Simulation summary

PET-MAD-S 1.6+D3(BJ) (machine-learned potential) predicts that InTe in C2/m (remark: doubtful: it relaxed to a cell whose proportions differ from the given one's by over 8%) has a formation energy of -0.44 eV per atom. In experiments on InTe (I4/mcm), the formation enthalpy is -71.2 kJ/mol, or -0.369 eV/atom (298.15 K, direct synthesis in a calorimetric bomb).
SevenNet-0 (machine-learned potential) predicts that Nb2CN in Imm2, #44 has a formation energy of -0.55 eV per atom.
PET-OMat-S (machine-learned potential) gives Li3Cd in Fm-3m, #225 a formation energy of -0.19 eV per atom.
PET-OMAD-S (machine-learned potential) gives SnS in Pnma a formation energy of -0.50 eV per atom. In the lab, it shows a formation enthalpy of -100 kJ/mol (298 K).
PET-OMAD-S+D3(BJ) (machine-learned potential) gives ScNbSi2 in Pmn21, #31 a formation energy of -0.88 eV per atom.
GGA-PBEsol gives SnGeSi10 in Pm a formation energy of 0.04 eV per atom.
GGA-PBE predicts that MnP-type platinum monogermanide in Pnma, #62 (remark: doubtful: it includes the strain energy of another functional's geometry) has a formation energy of -0.42 eV per atom. Experimentally, PtGe (Pnma) has a formation enthalpy of -90.79 kJ/mol (direct synthesis calorimetry).
r²SCAN gives Ti2CoCu in P21/m, #11 (remark: doubtful: it includes the strain energy of another functional's geometry) a formation energy of -0.06 eV per atom.
PET-MAD-S 1.6 (machine-learned potential) predicts that Li2AgIn2 in R3m, #160 has a formation energy of -0.28 eV per atom.
GGA-PBE predicts that Al4As2S3 in P-6m2 has a formation energy of -0.45 eV per atom.
optB88-vdW gives Zr3CN2 in P-3m1 (remark: doubtful: it includes the strain energy of another functional's geometry) a formation energy of -1.69 eV per atom.
rVV10 predicts that Ge2SbInS5 in P3m1, #156 has a formation energy of -0.46 eV per atom.